Calculated properties

MACE-MPA-0 (machine-learned potential) gives Sn2ZrGeSi4O16 [No. 69] a K0 of 214 GPa.

PBE gives the (11-20) surface of InPbTe2 [R-3m] (4.5 Å film) an average nearest-neighbor distance ⟨dNN⟩ of 3.015 angstrom, a slab thickness between the outermost nuclei of 2.591 angstrom and a minimum distance between any two atoms of 3.011 angstrom.

optB88-vdW gives a (110)-oriented surface of tetragonal LaC2 [No. 139] (slab thickness = 13.8 Å) an electronic density of states near the Fermi level (within about 0.2 eV) of 0.313 states/eV per atom.

PBE gives the (001) surface of clinopyroxene MgGeO3 [C2/c] (10.2 Å film) (remark: doubtful: it includes the strain energy of another functional's geometry) a surface formation energy of 1.01 J/m².

SevenNet-0 (machine-learned potential) gives iron replacing gallium (Fe_Ga) in In2GaAlN4 (indium gallium aluminum nitride) [No. 4] (1 out of 4) a substitutional energy of 1.95 eV.

PBE predicts that a (110)-oriented surface of Ca3CdO4 (calcium cadmium oxide) [No. 123] (slab thickness = 4.8 Å) has an ionization potential (IP) of 3.71 eV.

PBEsol gives a neutral tantalum-site vacancy (V_Ta) in rock salt TaC (32-site supercell) an average displacement of first-nearest-neighbor atoms away from the defect site of 0.015 angstrom and a max. displacement of host atoms of 0.062 angstrom.

PBE predicts that a (100)-oriented surface of ordered InP0.8As0.2 [No. 44] (slab thickness = 8.5 Å) has an ionization potential (IP) of 5.16 eV.

PBE+D3 gives the (110) surface of LaO [Fm-3m] (7.2 Å film) a WF of 2.36 eV.

r²SCAN gives a (11-20)-oriented surface of FeNiTe2 (iron nickel telluride) [No. 164] (slab thickness = 7.8 Å) (remark: doubtful) a WF of 4.40 eV.

r²SCAN predicts that lead replacing gallium (Pb_Ga) (6-fold site) in ordered In0.5Ga0.5Sb [No. 8] (1 out of 8) has a substitutional energy of -0.02 eV.

PBE gives HfZrO2STe [P21] a harmonic average of the effective mass of holes over crystal directions of 0.581 mₑ.

PET-OMAD-S (machine-learned potential) predicts that a (100)-oriented surface of ordered Si0.5Ge0.5 [No. 51] (H-capped slab of thickness 7.9 Å) has a surface formation energy with respect to the bulk and H2 molecules of 0.219 J/m².

rSCAN gives neutral antisite germanium on the arsenic sublattice (Ge_As) in a sheet of GeAsSe (24-site supercell) (remark: doubtful) an ionization potential (IP) of 5.63 eV.

rev-vdW-DF2 gives a sheet of MoSeTe [P63mc] (3 layers) (remark: doubtful) an ionization potential (IP) of 3.78 eV.

PBE predicts that Co2Ni2SiGe [No. 6] has a cell parameter a of 5.070 angstrom, a cell parameter along the b axis of 3.746 angstrom and a lattice constant c of 7.160 angstrom.

WC gives a (110) film of VPtSi (about 8 Å thick (on the ordered crystal's own axes)) a net magnetization of 0.26 μB/atom.

PW91 predicts that the (001) surface of Nb3N5 [Cmcm] (5.2 Å film) has an EA of 4.82 eV.

WC gives a (110)-oriented surface of ZB GaAs (slab thickness = 12.1 Å) an ionization potential (IP) of 4.85 eV. Measurements on it find an ionisation energy of 5.56 eV ((110) face).

PBE gives phosphorus replacing arsenic (P_As) in CuPt-ordered GaAs0.5Sb0.5 (1 out of 7) (remark: doubtful) an electronic density of states near the Fermi level (within about 0.4 eV) of 0.040 states/eV per atom.

PBE predicts that Sr5Sb3O12 [P-1] has a mean atomic volume of 14.8 Å^3/atom.

PBE predicts that a neutral antimony-site vacancy (V_Sb) (next to 4 Al) in InAl2Sb3 (indium aluminum antimonide) [No. 156] (24-site supercell, all Δμ = 0 relative to the elemental phases) has an energy of formation of 3.19 eV.

PBE+D3 predicts that MgCd2Te3 (magnesium cadmium telluride) [No. 44] has a calculated lowest direct bandgap of 1.294 eV.

MEAM (force field) gives a (11-20)-oriented surface of Ni-Pt compound NiPt [No. 166] (slab thickness = 6.7 Å) a surface formation energy of 2.08 J/m².